Simulation summary

rhombohedral Y3O3(OH)Se (R-3m) by G0W0@r²SCAN -> calculated G₀W₀ gap 3.92 eV
orthorhombic Mg2ScO2(BO3) (Pbam) by G0W0@r²SCAN -> calculated G₀W₀ gap 7.11 eV
La3ZnGaS7 (P63), against: water by G0W0@r²SCAN -> calculated G₀W₀ gap 3.59 eV
cubic Cs2TeF6 (Fm-3m) by G0W0@r²SCAN -> calculated G₀W₀ gap 7.47 eV
tetragonal ZnCN2 (I-42d) by G0W0@r²SCAN -> calculated G₀W₀ gap 5.63 eV [expt.: band gap = 4.32 eV (indirect gap)]
trigonal HgAs2O6 (P-31m) by G0W0@r²SCAN -> calculated G₀W₀ gap 3.13 eV
KBa2PCl2 (P-3m1) by G0W0@r²SCAN -> calculated G₀W₀ gap 2.70 eV
monoclinic Ca4GeSiO8 (P21/m) by G0W0@r²SCAN -> calculated G₀W₀ gap 6.78 eV
monoclinic BeCrV2B2O12 (C2) by G0W0@r²SCAN -> calculated G₀W₀ gap 4.27 eV
rhombohedral KGaBr4 (R3c) by G0W0@r²SCAN -> calculated G₀W₀ gap 6.47 eV
thortveitite (Sc2Si2O7) by G0W0@r²SCAN -> calculated G₀W₀ gap 7.80 eV
Sc2(CN2)3 (R-3c) by G0W0@r²SCAN -> calculated G₀W₀ gap 5.58 eV
trigonal InGeAsO6 (P-31c) by G0W0@r²SCAN -> calculated G₀W₀ gap 4.63 eV
tetragonal Ra2Ba2O(O2)3 (P4/nmm) by G0W0@r²SCAN -> calculated G₀W₀ gap 3.80 eV
hexagonal CsYO2 (P63/mmc) by G0W0@r²SCAN -> calculated G₀W₀ gap 4.96 eV
triclinic TiO2(HF)·H2O (P-1) by G0W0@r²SCAN -> calculated G₀W₀ gap 5.18 eV